We ran r2SCAN+rVV10 on Ti substituting for In in InGaAl2O6 [R-3] (1 in 4) and found that its total spin magnetic moment of the cell is 1 μ_B and its maximum atom-resolved spin moment is 0.779 μ_B.
When Ca2Sb2O2Se3 [C2/m] is calculated with LDA, the V/N is 21 Å³ per atom.
When Au8Ge [I4/mmm] is calculated with r2SCAN, the lattice parameter along the a axis is 8.789 Å and the unit-cell edge length c is 4.106 Å.
When an Y atom occupying a Ba lattice site in BaFeO3 [Pm-3m] (1 in 7) is calculated with PBEsol, the lattice parameter along the a axis is 3.860 Å, the average bond length at the dopant site (12 nearest neighbors) is 2.614 Å and the change in cell volume per atom is -1.972 %.
When the (001) surface of TiV [P4/nmm] (6.4 Å film) is calculated with r2SCAN+D3(BJ), the work function Φ is 3.4 eV.
We ran optB88-vdW on the Mn2Au3Al (110) surface [P4mm] (9.5 Å film) (remark: doubtful: it includes the strain energy of another functional's geometry) and found that its surface formation energy is 1.2 J/m^2.
When Hf2MnRh [P4/mmm] is calculated with WC, the density of states N(E) averaged over approximately E_F ± 0.4 eV is 0.484 states/eV per atom.
When Be3CuS4 [P-43m] is calculated with MACE-MPA-0 (machine-learned potential), the V/N is 16 Å³ per atom.
When a neutral C interstitial in CaPtSn [P31m] (27-atom cell) is calculated with HSE06, the density of states N(E) averaged over approximately E_F ± 0.4 eV is 0.362 states/eV per atom.
When VW8Mo4 [R-3m] is calculated with HSE06, the density of states N(E) averaged over approximately E_F ± 0.4 eV is 0.350 states/eV per atom.
We ran r2SCAN on the Ti5MnPt6 (001) surface [Immm] (17.6 Å film) (remark: doubtful) and found that its density of states N(E) averaged over approximately E_F ± 0.2 eV is 0.726 states/eV per atom, its spin polarization near the Fermi level is -1.85 % and its maximum atom-resolved spin moment is 4.066 μ_B.
We ran OFR2 on a two-dimensional structure of InS (indium monosulfide) [R-3m] (2 layers) and found that its calculated smallest direct gap is 1.505 eV. Measurements on bulk InS (Pnnm) find a smallest direct gap of 2.44 eV (single crystal, 300 K, optical measurements).